Simulation summary

[DFT-r2SCAN] Sc3CuN [Imma]: elastic stiffness C44 = 61.1 GPa, elastic stiffness C55 = 64.8 GPa, elastic stiffness C66 = 80.5 GPa
[r²SCAN+rVV10] C12H24N2O6S2V [P1]: elastic stiffness C44 = 5.3 GPa, elastic stiffness C55 = 3.6 GPa, elastic stiffness C66 = 7.0 GPa, elastic stiffness C14 = 0.5 GPa, elastic stiffness C15 = 3.1 GPa, elastic stiffness C16 = 0.9 GPa
[r²SCAN+U] Sr3NbV2O9 [P2]: elastic stiffness C44 = 106 GPa, elastic stiffness C55 = 105 GPa, elastic stiffness C66 = 109 GPa, elastic stiffness C15 = -1.5 GPa, elastic stiffness C25 = 1.2 GPa, elastic stiffness C35 = -4.5 GPa
[DFT-r2SCAN] TiIrSi [Pnma]: elastic stiffness C11 = 332 GPa, elastic stiffness C12 = 151 GPa, elastic stiffness C13 = 144 GPa, elastic stiffness C22 = 345 GPa, elastic stiffness C23 = 181 GPa, elastic stiffness C33 = 415 GPa
[DFT-r2SCAN] Zr6CoCu [I4/mmm]: elastic stiffness C11 = 161 GPa, elastic stiffness C12 = 81.6 GPa, elastic stiffness C13 = 82.4 GPa, elastic stiffness C33 = 142 GPa, elastic stiffness C44 = 63.4 GPa, elastic stiffness C66 = 58.6 GPa
[DFT-r2SCAN] Sc2Si [Pnma]: elastic stiffness C11 = 134 GPa, elastic stiffness C12 = 55.8 GPa, elastic stiffness C13 = 50.5 GPa, elastic stiffness C22 = 131 GPa, elastic stiffness C23 = 58.3 GPa, elastic stiffness C33 = 170 GPa
[DFT-r2SCAN] Mg2Rh4GaSn [P4/mmm]: elastic stiffness C11 = 297 GPa, elastic stiffness C12 = 95.5 GPa, elastic stiffness C13 = 116 GPa, elastic stiffness C33 = 282 GPa, elastic stiffness C44 = 99.7 GPa, elastic stiffness C66 = 81.6 GPa
[r²SCAN+U] KFeTeO6 [P312]: elastic stiffness C11 = 173 GPa, elastic stiffness C12 = 72.0 GPa, elastic stiffness C13 = 21.5 GPa, elastic stiffness C33 = 51.4 GPa, elastic stiffness C44 = 16.3 GPa, elastic stiffness C15 = 6.5 GPa
[DFT-r2SCAN] Mg2Rh2Ge [Immm]: elastic stiffness C11 = 210 GPa, elastic stiffness C12 = 104 GPa, elastic stiffness C13 = 86.0 GPa, elastic stiffness C22 = 231 GPa, elastic stiffness C23 = 59.9 GPa, elastic stiffness C33 = 110 GPa
[DFT-r2SCAN] AgSnO(PO4) [C2/c]: elastic stiffness C46 = 11.0 GPa
[r²SCAN+rVV10] thallium chloride [Cmcm]: elastic stiffness C11 = 32.6 GPa, elastic stiffness C12 = 11.9 GPa, elastic stiffness C13 = 26.5 GPa, elastic stiffness C22 = 39.5 GPa, elastic stiffness C23 = 20.2 GPa, elastic stiffness C33 = 37.9 GPa
[DFT-r2SCAN] FePt5As [P4/mmm]: elastic stiffness C11 = 298 GPa, elastic stiffness C12 = 186 GPa, elastic stiffness C13 = 180 GPa, elastic stiffness C33 = 274 GPa, elastic stiffness C44 = 81.9 GPa, elastic stiffness C66 = 118 GPa
[DFT-r2SCAN] BaMg11Ag [C2/m]: elastic stiffness C11 = 63.9 GPa, elastic stiffness C12 = 21.0 GPa, elastic stiffness C13 = 22.9 GPa, elastic stiffness C22 = 65.5 GPa, elastic stiffness C23 = 26.9 GPa, elastic stiffness C33 = 60.9 GPa
[DFT-r2SCAN] Ca2(BO3)Cl [P21/c]: elastic stiffness C44 = 43.3 GPa, elastic stiffness C55 = 24.4 GPa, elastic stiffness C66 = 41.4 GPa, elastic stiffness C15 = -1.7 GPa, elastic stiffness C25 = 1.9 GPa, elastic stiffness C35 = -5.3 GPa
[r²SCAN+rVV10] InAsSe3S [P1]: elastic stiffness C11 = 37.5 GPa, elastic stiffness C12 = 9.3 GPa, elastic stiffness C13 = 22.7 GPa, elastic stiffness C22 = 32.4 GPa, elastic stiffness C23 = 21.8 GPa, elastic stiffness C33 = 34.4 GPa
[r²SCAN+rVV10] PdSiS3 [C2/m]: elastic stiffness C11 = 34.7 GPa, elastic stiffness C12 = 9.1 GPa, elastic stiffness C13 = 12.5 GPa, elastic stiffness C22 = 157 GPa, elastic stiffness C23 = 18.5 GPa, elastic stiffness C33 = 32.3 GPa
[DFT-r2SCAN] BaMg9Pd3 [C2/m]: elastic stiffness C44 = 30.8 GPa, elastic stiffness C55 = 10.2 GPa, elastic stiffness C66 = 14.9 GPa, elastic stiffness C15 = -2.2 GPa, elastic stiffness C25 = -6.1 GPa, elastic stiffness C35 = 0.2 GPa
[DFT-r2SCAN] Sr2CoScAsO3 [P4/nmm]: elastic stiffness C11 = 186 GPa, elastic stiffness C12 = 81.1 GPa, elastic stiffness C13 = 62.1 GPa, elastic stiffness C33 = 138 GPa, elastic stiffness C44 = 57.6 GPa, elastic stiffness C66 = 74.5 GPa
[r²SCAN+rVV10] TlDyP2Se6 [P21]: elastic stiffness C11 = 60.9 GPa, elastic stiffness C12 = 21.4 GPa, elastic stiffness C13 = 19.0 GPa, elastic stiffness C22 = 49.5 GPa, elastic stiffness C23 = 22.6 GPa, elastic stiffness C33 = 37.3 GPa
[DFT-r2SCAN] Ba2InSn2 [C2/m]: elastic stiffness C46 = -2.6 GPa
[DFT-r2SCAN] NbPdPtAl [P4mm]: elastic stiffness C11 = 299 GPa, elastic stiffness C12 = 138 GPa, elastic stiffness C13 = 179 GPa, elastic stiffness C33 = 278 GPa, elastic stiffness C44 = 124 GPa, elastic stiffness C66 = 67.7 GPa
[r²SCAN+rVV10] C16H12CoN8 [P-1]: elastic stiffness C11 = 28.1 GPa, elastic stiffness C12 = 29.2 GPa, elastic stiffness C13 = 18.7 GPa, elastic stiffness C22 = 54.9 GPa, elastic stiffness C23 = 24.3 GPa, elastic stiffness C33 = 24.9 GPa
[DFT-r2SCAN] LiNb10O18 [P21/c]: elastic stiffness C46 = 23.5 GPa
[r²SCAN+rVV10] C6H14N4O2 [C2/c]: elastic stiffness C11 = 24.0 GPa, elastic stiffness C12 = 37.2 GPa, elastic stiffness C13 = 6.2 GPa, elastic stiffness C22 = 107 GPa, elastic stiffness C23 = -1.8 GPa, elastic stiffness C33 = 55.5 GPa
[DFT-r2SCAN] La2MoO6 [P21/c]: elastic stiffness C44 = 53.4 GPa, elastic stiffness C55 = 33.9 GPa, elastic stiffness C66 = 44.9 GPa, elastic stiffness C15 = -4.0 GPa, elastic stiffness C25 = -3.9 GPa, elastic stiffness C35 = 3.9 GPa
[DFT-r2SCAN] Ca5AuSi2 [I4/mcm]: elastic stiffness C11 = 86.6 GPa, elastic stiffness C12 = 26.3 GPa, elastic stiffness C13 = 23.4 GPa, elastic stiffness C33 = 67.5 GPa, elastic stiffness C44 = 18.3 GPa, elastic stiffness C66 = 39.1 GPa
[r²SCAN+rVV10] C12H15NO4 [P-1]: elastic stiffness C45 = -0.4 GPa, elastic stiffness C46 = -0.9 GPa, elastic stiffness C56 = 0.5 GPa
[DFT-r2SCAN] TaAlB4 [Immm]: elastic stiffness C11 = 617 GPa, elastic stiffness C12 = 123 GPa, elastic stiffness C13 = 91.6 GPa, elastic stiffness C22 = 628 GPa, elastic stiffness C23 = 122 GPa, elastic stiffness C33 = 394 GPa
[r²SCAN+rVV10] indium phosphide: elastic stiffness C11 = 99.7 GPa, elastic stiffness C12 = 56.2 GPa, elastic stiffness C44 = 45.7 GPa; vs observed: C11 = 102.2 GPa (zinc-blende, single crystal, 298 K, average of three measurements, ultrasound velocity), C12 = 56.1 GPa, C44 = 46 GPa
[DFT-r2SCAN] Y4Al4O11 [P1]: elastic stiffness C45 = 9.5 GPa, elastic stiffness C46 = 0.3 GPa, elastic stiffness C56 = 2.3 GPa
[DFT-r2SCAN] Ag2Nb2(P2O7)3 [P63/m]: elastic stiffness C11 = 45.5 GPa, elastic stiffness C12 = 14.7 GPa, elastic stiffness C13 = 14.9 GPa, elastic stiffness C33 = 104 GPa, elastic stiffness C44 = 27.7 GPa
[DFT-r2SCAN] RbSbF6 [R-3]: elastic stiffness C15 = -0.4 GPa